Calculated properties

Compound & Space group & System & Functional & Remark & Result & expt. \\
\hline
TiIn$_3$ & No. 139 & - & GGA-PBEsol & without LO-TO splitting & highest phonon wavenumber at q = 0 (without LO–TO splitting) 196 1/cm & - \\
CaO2 & Immm & - & PBEsol+D3(BJ) & - & V/N 12.2 Å3/atom & - \\
Ni2Ga2Al & P-3m1 & +1% biaxial strain in the (0001) plane, other dimensions held & GGA-PBEsol & - & near-Fermi-level density of states (DOS, window half-width ≈ 0.2 eV) 0.275 states/eV per atom; strain energy per atom 2.824 meV/atom; avg. in-plane stress (+ = tension) 3.230 GPa & - \\
Pd$_2$InHf & No. 123 & with the lattice vectors of Pd$_2$InAl & GGA-PBEsol & without LO-TO splitting & highest phonon wavenumber at q = 0 (without LO–TO splitting) 190 1/cm & - \\
2H-tungsten diselenide & No. 194 & [11$\bar{2}$0] axis strained uniaxially by +1.5% & r2SCAN+D3(BJ) & - & V/N 20.7 Å3/atom & unstrained WSe2 (P63/mmc): volume = 20.15 Å³/atom (diffraction) \\
PdNi & No. 221 & - & r²SCAN & - & near-Fermi-level density of states (DOS, window half-width ≈ 0.2 eV) 0.938 states/eV per atom; mean Fermi velocity ⟨v$_F$⟩ 4.314 10⁵ m/s; degree of spin polarisation around E$_F$ -76.76 %; max. atomic spin moment m$_s$ 0.953 μ_B & - \\
potassium diiodoaurate & No. 194 & - & HSE06 & - & calculated E$_g$ (direct) 4.103 eV & - \\
ZrSn$_3$S$_8$ & No. 166 & - & MS-B86bl & - & electron effective mass m* 0.46 m0 & - \\